First-principles data

crystal & space group & case & method & computed minimum vertical band gap [eV] & measured \\
\hline
GeTi3O8 & P2/m & - & PBEsol & 1.588 & - \\
W2Se3S & - & sheet, +1% uniaxial strain along a shortest lattice vector & HSE06@PBE & 2.027 & - \\
Cd3SeTe2 & Imm2 & +3.6% shear strain between [010] and [100] & LAK & 1.306 & - \\
ordered Mg0.75Cd0.25Te & P-43m & - & r2SCAN & 2.397 & Mg0.75Cd0.25Te (alloy, F-43m): band gap 2.8 eV (film) \\
CsCl-type CsBr & Pm-3m & - & PBE0 & 6.590 & band gap 7.3 eV \\
ZrSi7C8 & P3m1 & - & LDA & 0.972 & - \\
I2O5 & P21/c & -3% biaxial strain in the (010) plane & r2SCAN & 3.265 & - \\
Al4B4N4As3P & P-6m2 & +4.5% biaxial strain in the (0001) plane & r2SCAN+D3(BJ)-ATM & 0.609 & - \\
Ga2AlN3 & P3m1 & P3m1 order with 33% unlike pairs & r2SCANh & 3.658 & Ga2AlN3 (alloy, P63mc): band gap 4.09 eV (film, photoluminescence peak) \\
rock-salt MgSe & - & - & PBE & 2.406 & MgSe (zinc blende, F-43m): band gap 4.05 eV (300 K) \\
tetragonal BaTiO3 & P4mm & +2% uniaxial strain along [100], other dimensions held & PBEsol & 2.187 & unstrained BaTiO3 (tetragonal, P4mm): smallest direct gap 3.13 eV (single crystal, 298 K, from k^2 extrapolation, optical absorption edge) \\
Ga2Al2PSb3 & P-4m2 & on the lattice of Ga2Al2AsSb3 & PBEsol & 0.535 & - \\